Simulation summary

Pb2CO3Br2 (space group P4/mbm), at 5 GPa by r2SCAN meta-GGA → (V − V_0)/V_0 -8.602 %
MgSnO3 (magnesium metastannate) (space group R32) by r2SCAN meta-GGA → formation energy -2.34 eV per atom
ZrSiC2 (space group P3m1), +1.6% biaxial strain in the (0001) plane by r2SCAN meta-GGA → perpendicular strain ε_⊥ along the (0001) normal -0.796 %
CdZnSn2O6 (space group R3), +2% biaxial strain in the (10-10) plane by DFT (PBEsol) → cell length c 14.71 Å, ρ 6.801 g/cm3, mean nearest-neighbour (NN) spacing 2.066 Å, smallest first-neighbour distance of tin 2.039 Å, d_max from Sn to its first coordination shell 2.159 Å, perpendicular strain ε_⊥ along the (10-10) normal -1.679 %
rock-salt titanium mononitride (space group Fm-3m) by RPBE+SOC → calculated energy band gap 0.00 eV [measured: band gap 0 eV (rock-salt (B1), a metal, no gap)]
InAlGa3Sb5 (space group Pm), under uniaxial strain of +3% in the [001] direction by DFT (PBEsol) → E_strain 6.684 meV atom⁻¹, σ_uniaxial (tensile > 0) 2.428 GPa
HfGeO4 (hafnium germanate) (space group Pmn21) by vdW-DF2 (remark: doubtful: it includes the strain energy of another functional's geometry) → formation energy -2.61 eV per atom
HgPNI2 (space group Amm2) by PBE0@PBE → calculated lowest direct bandgap 2.848 eV
V2RuCoSi2 (space group Pmn21), strained +2.4% in shear between [010] and [001] by CHGNet 0.3.0 (machine-learned potential) → E_strain 0.645 meV atom⁻¹, shear stress component 0.635 GPa
CsCl-type PdLi (space group Pm-3m) by PET-OMat-S (machine-learned potential) → volume 13.4 Å³/atom [measured: volume 13.19 Å³/atom (diffraction)]
Ti2PtCu (space group P4/mmm) by DFT (PBEsol) → calculated energy band gap 0.00 eV
FeSe (ferrous selenide) (space group P63/mmc), under uniaxial strain of -1.5% in the [1-100] direction by CHGNet 0.3.0 (machine-learned potential) → volume 15.9 Å³/atom [measured: unstrained FeSe (P63/mmc): volume 17.06 Å³/atom (diffraction)]